r2SCAN+U gives P2-type NaCoO₂ a volume of 9.3 Å³/atom.

r2SCAN+rVV10 gives cubic Cs₆SbOBr in F-43m, No. 216 a net moment of 0.00 μB/atom.

r²SCAN gives tetragonal Ca₂EuAlO₅ in P4mm, No. 99 a calculated band gap of 0.18 eV.

r²SCAN predicts that tetragonal Mg₅Ag in I4/mcm, No. 140 has an energy of formation of 0.01 eV/atom.

r2SCAN+D4 predicts that orthorhombic SiH₂Br₂ in Aea2, No. 41 has an energy of formation of -0.46 eV/atom.

r2SCAN+U+rVV10 gives monoclinic Mn₂Cl₅ in C2/c, No. 15 an energy of formation of -1.37 eV/atom.

Measurements on Ag2ZnGeS4 (phase not stated) find a formation enthalpy of -449.2 kJ/mol (298 K). r2SCANh gives kesterite Ag2ZnGeS4 in I-4 an energy of formation of -0.52 eV/atom.

As measured, Hg3(BO3)2 (R-3c) has a volume of 13.55 Å³/atom (293 K, diffraction). r2SCANh gives rhombohedral Hg₃(BO₃)₂ in R-3c, No. 167 a volume of 13.9 Å³/atom.

Measurements on CdSeO3 (Pnma) find a volume of 13.43 Å³/atom (298 K, diffraction). r²SCAN predicts that cubic CdSeO₃ in P2₁3, No. 198 has a volume of 14.0 Å³/atom.

r2SCAN+rVV10 gives CsAuO2 in Cmcm a volume of 23.7 Å³/atom.

r²SCAN gives tetragonal Lu₂O₂Se in I4/mmm, No. 139 a volume of 16.6 Å³/atom.

r2SCAN+rVV10 predicts that NaY2InS4 in P2/m has a net moment of 0.00 μB/atom.

DD-r2SCANH with spin-orbit coupling predicts that NaCuO in I4/mmm has a calculated band gap of 3.33 eV.

r2SCAN+rVV10 predicts that triclinic PbC₆ClF in P-1, No. 2 has a bulk modulus of 83 GPa.

Experimentally, Na3BiO4 (P2/c) has a band gap of 2.61 eV (monoclinic, powder). HSE predicts that monoclinic Na₃BiO₄ in P2/c, No. 13 has a calculated band gap of 2.58 eV.

r2SCAN+rVV10 gives monoclinic KSi₂N₃ in P2₁/c, No. 14 a density of 3.23 g/cm³, an energy above competing phases of 130 meV/atom and a cohesive energy of 5.22 eV/atom.

r2SCAN+rVV10 predicts that orthorhombic SrPdSb in Pnma, No. 62 has a density of 7.14 g/cm³, an energy above competing phases of 10 meV/atom, a cohesive energy of 4.05 eV/atom and a states at Fermi level of 0.51 per eV per atom.

r²SCAN predicts that tetragonal HfAg in P4/nmm, No. 129 (nonmagnetic calculation) has an energy of formation of -0.08 eV/atom.

PBEsol+DMFT at 600 K with a fixed double counting gives Co2FeSi in Fm-3m (double counting: fixed, kelvin: 600) a magnetic ions' share of the states at the poorer edge of the gap by DMFT, taken as 0 if there is no gap or a wide band sets it of 0.0 %.

r2SCAN+rVV10 predicts that rhombohedral Y₂GeI₂ in R-3m, No. 166 has a density of 5.16 g/cm³, an energy above competing phases of -57 meV/atom and a cohesive energy of 4.58 eV/atom.

In the lab, Cu2SiS3 (Cc) shows a band gap of 2.56 eV (powder). r2SCANh gives monoclinic Cu₂SiS₃ in Cc, No. 9 a calculated band gap of 2.39 eV.

HSE gives hexagonal FrCsTe in P-62m, No. 189 a calculated least direct gap of 2.13 eV.

HSEsol predicts that tetragonal BaCa₂Sb₂ in I4/mmm, No. 139 has a calculated least direct gap of 0.52 eV, a density of 4.25 g/cm³ and an energy above competing phases of 158 meV/atom.

r²SCAN gives hexagonal ZrTe in P6₃/mmc, No. 194 an energy of formation of -1.00 eV/atom.